Simulation summary

At the PBEsol level, the (10-10) surface plane of Ti2CoGa3 [No. 194] (slab thickness = 8.7 Å) shows a total magnetic moment per atom of 0.2 Bohr magnetons per atom.

According to PBEsol, the (10-11) surface plane of Co4Pd [No. 166] (slab thickness = 8.8 Å) has a total magnetic moment per atom of 1.5 Bohr magnetons per atom.

According to PBEsol, Pt2Ni [No. 141] has a total magnetic moment per atom of 0.4 Bohr magnetons per atom.

At the N12 level, CoV [No. 221] shows a total magnetic moment per atom of 0.9 Bohr magnetons per atom.

At the r2SCAN level, RuPd8 [No. 139] shows a total magnetic moment per atom of 0.7 Bohr magnetons per atom.

According to LDA, VNi5P [P4/mmm] has a total magnetic moment per atom of 0.1 Bohr magnetons per atom.

According to r2SCAN, the (001) surface plane of YTiF6 [No. 225] (slab thickness = 8.2 Å) has a total magnetic moment per atom of 0.1 Bohr magnetons per atom.

At the HSE06 level, the (110) surface plane of MnFe8 [No. 139] (slab thickness = 11.8 Å) shows a total magnetic moment per atom of 2.9 Bohr magnetons per atom.

According to HSE06, the (001) surface of CrBr2 [P42/mnm] (3.7 Å film) has a total magnetic moment per atom of 1.3 Bohr magnetons per atom.

At the r2SCAN level, the (100) surface plane of Ba2MnB2O6 [No. 12] (slab thickness = 12.5 Å) (remark: not the ground state) shows a total magnetic moment per atom of 0.5 Bohr magnetons per atom.

At the PBEsol level, the (100) surface plane of GdOs2Si2 [No. 139] (slab thickness = 4.1 Å) shows a total magnetic moment per atom of 1.4 Bohr magnetons per atom.

Measurements on CrPt3 (Pm-3m) find a saturation moment per atom of 0.63 μB (spontaneous magnetization). At the MVS level, L12 CrPt3 [No. 221] shows a total magnetic moment per atom of 0.8 Bohr magnetons per atom.

According to HSE06, the (001) surface plane of orthorhombic YFeO3 [No. 62] (slab thickness = 10.3 Å) (remark: doubtful: the run may have ended in a false, metastable or unconverged electronic or spin state) has a total magnetic moment per atom of 0.6 Bohr magnetons per atom.

According to LDA, a freestanding sheet of MnTe2 [No. 164] (3-layer stack) has a total magnetic moment per atom of 0.8 Bohr magnetons per atom.

According to PBEsol, RhCo8 [No. 139] has a total magnetic moment per atom of 1.5 Bohr magnetons per atom.

According to PBEsol, the (001) surface plane of DyAgTe2 [No. 113] (slab thickness = 4.7 Å) has a total magnetic moment per atom of 1.2 Bohr magnetons per atom.

At the PBEsol level, the (11-20) surface plane of BaOsF6 [No. 148] (slab thickness = 3.7 Å) shows a total magnetic moment per atom of 0.2 Bohr magnetons per atom.

At the HSE06 level, U3PdPt2In3 [No. 174] shows a total magnetic moment per atom of 0.8 Bohr magnetons per atom.

At the LDA level, K2MnH6 [Fm-3m] shows a total magnetic moment per atom of 0.3 Bohr magnetons per atom.

According to HSE06, the (101) surface plane of Ti4NbGa3 [No. 140] (slab thickness = 9.0 Å) has a total magnetic moment per atom of 0.5 Bohr magnetons per atom.

At the TM level, Cr2Rh3Pt4 [No. 12] (remark: not the ground state) shows a total magnetic moment per atom of 0.4 Bohr magnetons per atom.

According to HSE06, TiFe2Al5 [I4/mmm] has a total magnetic moment per atom of 0.6 Bohr magnetons per atom.

According to HSE06, the (11-20) surface plane of Co3Ag [No. 187] (slab thickness = 3.9 Å) has a total magnetic moment per atom of 1.5 Bohr magnetons per atom.

At the PBEsol level, a (100) thin film of ScMnSi (thickness t ≈ 8 Å (ordered-cell indices), Fe substitution at the outermost Mn sites) shows a total magnetic moment per atom of 0.6 Bohr magnetons per atom.

At the PBEsol level, Fe3CoNi [R3m] (remark: not the ground state) shows a total magnetic moment per atom of 1.6 Bohr magnetons per atom.

At the TPSS level, the (010) surface of Cr2O3 [Immm] (7.7 Å film) (remark: not the ground state) shows a total magnetic moment per atom of 1.2 Bohr magnetons per atom.

According to r2SCAN, the (100) surface plane of UCu2Ge2 [No. 139] (slab thickness = 4.0 Å) has a total magnetic moment per atom of 0.6 Bohr magnetons per atom.

At the HSE12s level, the (11-20) surface plane of CoPd [No. 187] (slab thickness = 4.0 Å) shows a total magnetic moment per atom of 1.2 Bohr magnetons per atom.

At the r2SCAN level, the (10-10) surface plane of Fe5Sn [No. 164] (slab thickness = 7.1 Å) shows a total magnetic moment per atom of 2.3 Bohr magnetons per atom.

At the r2SCAN-L level, Y2CoAl [No. 123] shows a total magnetic moment per atom of 0.2 Bohr magnetons per atom.

At the r2SCAN level, MnNi5Ga2 [No. 69] shows a total magnetic moment per atom of 0.7 Bohr magnetons per atom.

According to LDA, the (110) surface plane of CoFe [No. 221] (slab thickness = 9.9 Å) has a total magnetic moment per atom of 2.2 Bohr magnetons per atom.